Computed values

At the DFT (r2SCAN) level, Cu3Ge [P63/mmc] shows a volume of 13 Å³ per atom. At the r2SCAN+rVV10 level, Pb5Po2Te2 [P4/nmm] shows a volume of 35 Å³ per atom. According to hybrid DFT (HSE06), β-BBO (BaB2O4) has a volume of 14 Å³ per atom. As measured, BaB2O4 (R3c) has a volume of 13.88 Å³/atom (223 K, diffraction). At the DFT (r2SCAN) level, Ag4CdP12 [P21/c] shows a volume of 19 Å³ per atom. According to hybrid DFT (HSE06), AlLa3O6 [Cmc21] has a volume of 15 Å³ per atom. According to r2SCAN+rVV10, BiCs3Te3 [P213] has a volume of 49 Å³ per atom. According to r2SCAN+rVV10, NbAgCs2Te4 [C2] has a volume of 39 Å³ per atom. At the DFT (r2SCAN) level, Ta4TiB10 [P6/mmm] shows a volume of 9 Å³ per atom. According to DFT (r2SCAN), RuYGeH [P4/nmm] has a volume of 15 Å³ per atom. According to DFT (r2SCAN), Nb4Sc2C3N3 [P-3m1] has a volume of 11 Å³ per atom. At the DFT (r2SCAN) level, Sn2GeSi [P63mc] shows a volume of 28 Å³ per atom. At the r2SCAN+rVV10 level, SnTi3O8 [Immm] shows a volume of 11 Å³ per atom. At the DFT (r2SCAN) level, VCu2LiSe4 [P-42m] shows a volume of 24 Å³ per atom. According to DFT (r2SCAN), zinc-blende AlP [F-43m] has a volume of 21 Å³ per atom. According to DFT (r2SCAN), Mg2ScLaLi2Sb4 [P-3m1] has a volume of 27 Å³ per atom. At the DFT (r2SCAN) level, OsMn3W2 [P63/mmc] shows a volume of 14 Å³ per atom. According to hybrid DFT (HSE06), Na5VS4 [Pbca] has a volume of 25 Å³ per atom. According to DFT (r2SCAN), AlLuO3 [P63/mmc] has a volume of 11 Å³ per atom. According to DFT (r2SCAN), Zr3Li2N4 [P63/mmc] has a volume of 11 Å³ per atom. At the DFT (r2SCAN) level, Rh4Ru7Li [P-6m2] (non-spin-polarized) shows a volume of 14 Å³ per atom. According to r2SCANh, Ti3Ni5O12 [R3] has a volume of 10 Å³ per atom. At the r2SCAN+rVV10 level, Na2S3 [Cmcm] shows a volume of 22 Å³ per atom. According to DFT (r2SCAN), ScSbTe3 [R3m] has a volume of 32 Å³ per atom. At the hybrid DFT (HSE06) level, Cs4Zn7Sn6Sb10 [R3c] shows a volume of 32 Å³ per atom.